| Crystal | Symmetry | System | Method | Ionization potential [eV] | measured |
|---|---|---|---|---|---|
| chalcopyrite ZnSnP2 | I-42d | (110) surface, ending in P over ZnSn, from the bulk band edges | r²SCAN | 5.3 | ZnSnP2 (I-42d): ionisation energy 5.2 eV |
| AsTeSe (51-2) | C2/m | terminated by As (out of AsTeSe) over TeSe (out of AsTeSe) and AsTeSe, from the bulk band edges | r2SCAN+rVV10 | 4.6 | - |
| Y2AgCuO4 | P-6m2 | (10-11) surface, ending in half a plane of Y over O, from the bulk band edges | r²SCAN | 3.2 | - |
| YIrF7 (yttrium iridium fluoride) | P21/c | (100) slab, terminated by F over F, from the bulk band edges | r²SCAN | 8.0 | - |
| MnCN2 | R-3m | (10-14) surface, ending in N over MnC, from the bulk band edges | HSE06 | 5.8 | - |
| TiO5S (021) | C2/c | terminated by O (out of TiO) over a half-occupied layer of O, S (out of O2S), 2 O, O, Ti, O, a half-occupied layer of O and S, from the bulk band edges | HSE06 | 11.2 | - |
| Bi3SbTe6 (0001) | R-3m | terminated by 4 Te over Bi3Sb, from the bulk band edges | r2SCAN+rVV10 | 5.0 | - |
| wurtz-stannite CdCu2SiS4 (110) | - | terminated by CdS over CuS, from the bulk band edges | r²SCAN | 5.0 | - |